{"formula": "filled skutterudite LaOs4Sb12", "xc": "rVV10", "lattice constant a [Å]": 9.536, "observed": "a = 9.303 Å (X-ray diffraction)"}